Simulation summary

Within r²SCAN+U, O7Sr2U2 (space group Imma, no. 74) is found to have an energy above the ground-state hull of 3 meV/atom and a crystallographic density Dx of 7.14 g/cm3.
Within r²SCAN, Ca4RhZn (space group C2/c, no. 15) is found to have a shear modulus of 12.3 GPa, a Young's modulus of 32.2 GPa, a ν of 0.31, a crystallographic density Dx of 3.12 g/cm3, a bulk modulus B of 28.2 GPa and a universal anisotropy of 2.2.
Within HSE06, Sr2Fe(PO4)3 (space group C2/c) is found to have a calculated direct band gap of 2.00 eV.
Within r²SCAN+rVV10, tetragonal Br5CsPb2 is found to have an average volume per atom of 33.5 Å^3/atom.
Cl5CuPt (space group C2/c, no. 15) was studied in r²SCAN+U+rVV10, where its Drude plasma frequency equals 0.52 eV, its Fermi-surface rms average of vF equals 1.18 ×10⁵ m/s, its ρλ equals 252 ×10⁻¹⁶ Ω m², its minimum plasma frequency equals 0.29 eV, its largest principal plasma frequency equals 0.80 eV and its ρλ product along the best axis equals 128 ×10⁻¹⁶ Ω m².
Within r²SCAN, ZnAlAsS (space group R3m) is found to have a B/G of 1.85, a compressional wave velocity of 5.74 km s⁻¹, a transverse sound velocity of 3.21 km s⁻¹, an average elastic wave velocity vm of 3.58 km s⁻¹, a Debye temperature θD of 384 K and a lower limit of lattice thermal conductivity of 0.88 W/(m K).
NaO8Os2Rb3 (space group P-3m1, no. 164) was studied in r²SCAN, where its Weiss temperature equals -32 K.
Sc3InS6 (space group R3) was studied in r²SCAN, where its electron effective mass in the ab plane equals 0.80 m0 and its effective mass of electrons along the crystallographic c axis equals 1.3 m0.
Within r²SCAN, pyrochlore lanthanum cerate is found to have a heat of formation of -3.69 eV/atom.
Within r²SCAN, La2RhAu3Ga4 (space group P-4m2) (remark: metallic, and in good metals electrons carry most of the heat) is found to have a B/G of 3.69, a compressional wave velocity of 3.75 km s⁻¹, a transverse sound velocity of 1.68 km s⁻¹, an average elastic wave velocity vm of 1.89 km s⁻¹, a Debye temperature θD of 206 K and a lower limit of lattice thermal conductivity of 0.53 W/(m K).
La4PTe3 (space group I4/mmm) was studied in r²SCAN+rVV10, where its bulk resistivity times mean free path along the axis where the product is largest equals 34.3 ×10⁻¹⁶ Ω m².
Within r²SCAN+U shifted to the HSE06 gap, F6Li2MnV (space group R3, no. 146) is found to have a direct absorption edge (α = 1 μm⁻¹) of 4.53 eV, a calculated offset of the absorption onset above the band gap of 0.87 eV, a direct absorption edge (α = 10 μm⁻¹) of 8.16 eV, a direct absorption coefficient at 589 nm of 0.00 per μm and an ideal solar cell efficiency for a 0.5 μm thick absorber with direct absorption only of 0.0 %.
Nb3Ta6Zn (space group P2_1/m, no. 11) was studied in r²SCAN, where its bulk resistivity times mean free path along the axis where the product is largest equals 16.7 ×10⁻¹⁶ Ω m².
AuBaGa2 (space group R-3m, no. 166) was studied in r²SCAN, where its average Ba Bader charge equals 1.22 e, its average Au Bader charge equals -1.11 e and its average Ga Bader charge equals -0.05 e.
HgMgP4Si2 (space group I-4, no. 82) was studied in GW (G0W0@r²SCAN), where its calculated electronic band gap equals 2.31 eV.
Within r²SCAN+rVV10 shifted to the HSE06 gap, AcNa3Sb2Se6 (space group C2/m, no. 12) is found to have a calculated offset of the absorption onset above the band gap of 0.24 eV, a direct absorption edge (α = 10 μm⁻¹) of 2.57 eV, a direct absorption coefficient at 589 nm of 0.00 per μm and an ideal solar cell efficiency for a 0.5 μm thick absorber with direct absorption only of 12.7 %.
CoNi3 (space group P4/mmm, no. 123) was studied in r²SCAN, where its magnetisation μ0M equals 1.10 T and its Fermi-level spin polarization equals -75 %. In the lab, CoNi3 (alloy, Fm-3m) shows a saturation moment per atom of 0.9625 μB (magnetic induction).
α-beryllium iodide (space group Ibam, no. 72) was studied in r²SCAN+rVV10, where its 44 component of the elastic stiffness tensor in Voigt notation equals 7.8 GPa, its 55 component of the elastic stiffness tensor in Voigt notation equals 4.8 GPa and its 66 component of the elastic stiffness tensor in Voigt notation equals 9.4 GPa.
RbC6O2Br4 (space group P212121) was studied in HSE06, where its magnitude of the largest O magnetic moment within atomic spheres equals 0.13 μB.
Within r²SCAN, Na3PtH4 (space group Cmcm) is found to have a R at λ = 450 nm of 36 %, a R at λ = 550 nm of 37 %, a R at λ = 633 nm of 38 % and a R at λ = 650 nm of 39 %.
Within HSE06, C6H18N8O6S2 (space group P-1, no. 2) is found to have a calculated direct band gap of 4.25 eV and a calculated Eg^SOC of 4.24 eV.
HfAuAl (space group P-62m) was studied in r²SCAN, where its Al NQCC (absolute value) equals 2.89 MHz and its highest zero-field quadrupole resonance frequency of the Al nuclei equals 0.859 MHz.
Within r²SCAN, Rh3Ir4Pt2 (space group C2/m) is found to have a bulk resistivity times mean free path along the axis where the product is largest of 6.53 ×10⁻¹⁶ Ω m².
Rb2VPoSe2 (space group C2/m) was studied in r²SCAN+rVV10, where its mh* (∥ b) equals 2.8 m0 and its effective mass of holes in the c direction equals 8.1 m0.
Within r²SCAN+U, CrF6KTl2 (space group Fm-3m, no. 225) is found to have a heat of formation of -2.66 eV/atom.
Within r²SCAN, ScPd3Au3 (space group R-3) is found to have a Drude plasma frequency of 3.70 eV, a Fermi-surface rms average of vF of 4.37 ×10⁵ m/s, a ρλ of 16.7 ×10⁻¹⁶ Ω m², a minimum plasma frequency of 3.68 eV, a largest principal plasma frequency of 3.70 eV and a ρλ product along the best axis of 16.7 ×10⁻¹⁶ Ω m².
Within r²SCAN, Mn2RhRu (space group P4/mmm, no. 123) is found to have a heat of formation of -0.27 eV/atom.
Within r²SCAN, O4PdTe (space group C2/c, no. 15) is found to have a heat of formation of -0.65 eV/atom.
Within r²SCAN, CuMn2PdSb2 (space group R3m, no. 160) is found to have a bulk modulus K of 94 GPa.
Within r²SCAN+rVV10, As4BrLa5 (space group I4/m, no. 87) is found to have an ε′(633 nm) of 9.2 and an imaginary relative permittivity (2nk) at 633 nm of 3.6.
C4H6N4O4 (space group P-1) was studied in r²SCAN+rVV10, where its hole effective mass mh* at 10° to the [01−1] axis equals 4.3 m0 and its hole effective mass mh* at 23° to the [011] axis equals 16 m0.
Within r²SCAN+U+rVV10 shifted to the HSE06 gap, brucite-type manganese hydroxide is found to have a refractive index at 589 nm (E ⊥ c) of 1.75 and a c-axis refractive index at 589 nm of 1.72. When Mn(OH)2 (P-3m1) is measured, the refractive index is 1.72 (pyrochroite, at 589 nm, in the basal plane) and the refractive index is 1.681 (pyrochroite, single crystal, at 589 nm, along c, 298 K).